As measured, Rb2PdH4 (P42/mnm) has a volume of 20.60 Å³/atom (diffraction). DFT-HSE06 predicts that Rb₂PdH₄ (P4₂/mnm) has a volume of 21.5 Å³/atom.
r²SCAN+SOC gives a neutral W-on-Ru antisite defect (site 2 of 2) in VWRu₆ (P6̄m2) (24-atom cell, from the pure elements) a defect formation energy of 0.13 eV.
WC predicts that the Pd₂Au₃Sn₂ (110) surface (C2/m) (9.8 Å film) has a work function of 4.58 eV.
DFT-PBEsol predicts that Zr₄TeSe₃ (Pmm2) has a density of states within about 0.4 eV of the Fermi level of 0.403 states/eV per atom, a shear modulus (Hill average) of 74.96 GPa, a Young's modulus (Hill average) of 186.7 GPa, a highest zone-centre vibration of the computed cell of 240.8 cm⁻¹, a Poisson's ratio (Hill average) of 0.245 and a longitudinal speed of sound in a polycrystal of 5.452 km/s.
AM05 predicts that a neutral Tl vacancy (4-fold site) in Tl₂CuAsO₄ (P2₁) (32-atom cell, from the pure elements) (remark: doubtful: it includes the strain energy of another functional's geometry) has a defect formation energy of 1.68 eV.
DFT-PBEsol predicts that the Nb₂IrSi₂ (100) surface (P4/mbm) (12.2 Å film) has a density of states within about 0.2 eV of the Fermi level of 0.744 states/eV per atom.
DFT (LDA) predicts that Cl substituting for Se in a sheet of PtTa₂S₄Se₂ (1 in 10) (remark: doubtful: it includes the strain energy of another functional's geometry) has a substitution energy of -0.70 eV.
DFT-HSE06 gives Hg2Zn2SeTe3 (Pm) a computed gap between filled and empty levels of 0.461 eV.
v2-sregTM gives a neutral Zr vacancy in ZrTiZn4 (F-43m) (24-atom cell) (remark: doubtful) a net spin moment of the cell of 7.205 μB.
DFT-r2SCAN predicts that the Sc₄GaN₅ (010) surface (Immm) (8.9 Å film) has an ionization energy of 3.96 eV.
DFT (LDA) predicts that Hf substituting for Pu in PuRuB₄ (Cmmm) (1 in 4) (remark: not the ground state; doubtful: it includes the strain energy of another functional's geometry) has a substitution energy of -0.30 eV.
SevenNet-0 (machine-learned potential) gives Ti2Pd3 (Cmcm) an energy of formation of -0.63 eV/atom.
DFT-PBEsol predicts that Cd substituting for In in LaNi2In (Pmma) (1 in 8) has a density of states within about 0.4 eV of the Fermi level of 0.671 states/eV per atom.
optPBE-vdW predicts that a two-dimensional (2D) nanosheet of Sn₄GeSSe₉ (Cm) (1 layer) (remark: doubtful: it includes the strain energy of another functional's geometry) has an energy of formation of -0.20 eV/atom.
rVV10 gives Nb4Se7S (P3m1) a computed band gap of 0.00 eV.
DFT-PBEsol gives Cd substituting for Ni in dinickel boride (Ni₂B) (I4/mcm) (1 in 16) a substitution energy of 2.28 eV.
optB88-vdW gives a neutral Sb-on-Te antisite defect (next to 2 Bi, 3 Li and 1 Sb) in Li₂BiSbTe₄ (P2/m) (32-atom cell) a computed widest gap near the Fermi level of 0.666 eV and a computed gap between filled and empty levels of 0.000 eV.
MACE-MPA-0 (machine-learned potential) gives the (110) surface of NbW2Mo (F-43m) (11.2 Å film) a surface energy of 2.94 J/m2.
DFT-PBEsol gives Pt₇Cu (Fm3̄m) a density of states within about 0.4 eV of the Fermi level of 1.168 states/eV per atom.
M06-2X predicts that Te substituting for Se (site 3 of 4) in GeSb4Se7 (P-3m1) (1 in 28) (remark: doubtful) has a computed widest gap near the Fermi level of 2.340 eV and a computed gap between filled and empty levels of 2.340 eV.
DFT-r2SCAN predicts that the (001) surface of Tl2CdGeSe4 (I-42m) (16.7 Å film) has a surface energy of 0.76 J/m2.
DFT (LDA) gives the neutral Bi self-interstitial in BiSb₅Se₆Te₃ (P1) (30-atom cell, from the pure elements) (remark: doubtful: it includes the strain energy of another functional's geometry) a defect formation energy of 1.46 eV.
PET-MAD-S 1.6 (machine-learned potential) predicts that Sr₂Ag₂In (C2/c) has a volume of 28.5 Å³/atom.
r²SCAN+D3(BJ) predicts that the (110) surface of MgScCu2 (Fm-3m) (4.5 Å film) has a surface energy of 1.59 J/m2.
DFT-r2SCAN gives the NbAuAl (100) surface (I4mm) (8.9 Å film) a surface energy of 1.93 J/m2.
DFT-r2SCAN gives RaIrPtSe₄O₂ (C2) a mean distance from O to its 2 nearest neighbours of 2.024 Å and a mean distance from Se to its 2 nearest neighbours of 2.469 Å.
DFT-HSE06 gives Na substituting for Ni in Ni2In3 (P-3m1) (1 in 12) a density of states within about 0.4 eV of the Fermi level of 0.264 states/eV per atom.
DFT-r2SCAN gives Co₄InO₈ (F4̄3m) a lattice constant a of 8.148 Å, a density of 5.876 g/cm³, a mean distance to the nearest neighbour of 1.900 Å and a shortest distance between two atoms of 1.867 Å.
r²SCAN+D3(BJ) predicts that Ge substituting for N (site 5 of 7) in In₆AlN₇ (R3m) (3.57% Ge) (remark: doubtful: the moment doesn't fit the electron count, so bands are partly filled on this k-mesh) has a net spin moment of the cell of 0.556 μB and a largest spin moment on one atom of 0.143 μB.
DFT-PBEsol predicts that neutral H in an interstitial position in HfGe₅N₈ (R3̄m) (28-atom cell, from the pure elements) has a defect formation energy of 0.95 eV.
WC predicts that a (001) film of ZrTiSn (about 8 Å thick (on the ordered crystal's own axes)) has a net moment of 0.19 μB/atom.
DFT-PBEsol predicts that the (010) surface of Nb3AsP2 (Fdd2) (14.3 Å film) has a work function of 4.06 eV.